Na3MoCl6 (P-31c): calculated and measured properties

### Lattice constant a
| source | value | notes |
|---|---|---|
| r2SCAN | 6.848 Å | calculated |
| lab | 6.871 Å | single crystal, 293 K, single-crystal X-ray diffraction |
| lab | 6.871 Å | 293 K, diffraction |

### Volume
| source | value | notes |
|---|---|---|
| r²SCAN+U | 25.08 Å³/atom | calculated |
| r²SCAN+U+rVV10 | 24.39 Å³/atom | calculated |
| r²SCAN+rVV10 | 24.23 Å³/atom | calculated |
| PBE | 26.04 Å³/atom | calculated |
| lab | 25.05 Å³/atom | 293 K, diffraction |

### Lattice constant c
| source | value | notes |
|---|---|---|
| r2SCAN | 12.28 Å | calculated |
| lab | 12.253 Å | 293 K, diffraction |